DFT results

formula  space group  case  theory  remark  calculated bandgap [eV]  measured
Ti3SnO8  Immm  -  evGW0@PBEsol  -  3.79  -
KGdS2  R-3m, no. 166  (11-20) surface plane, 4.0 Å film  DFT-r2SCAN  -  3.20  KGdS2 (R-3m): optical gap = 3.76 eV (at room temperature, from photoluminescence excitation spectra, on an Eu-doped single crystal)
SrMgZn2Ge2  P-3m1  (11-20) surface, 6.4 Å film  HSE12s  -  0.00  -
ordered Mg0.5Zn0.5La  Fm-3m, no. 225  (110) surface plane, 13.4 Å film  DFT-HSE06  -  0.00  -
SrTiSn3  P63/mmc  (11-20) surface, 6.9 Å film  DFT-PBEsol  -  0.00  -
TaTi3V6Cu2  R3m  -  SG4  -  0.00  -
InAl2As2Sb  I-4m2  (100) surface, 6.3 Å film  DFT (LDA)  doubtful: the gap is so narrow that the bands may be crossed or inverted  0.13  -
MgPbSSe  P-6m2, no. 187  (11-20) surface plane, 10.0 Å film  DFT-HSE06  -  1.70  -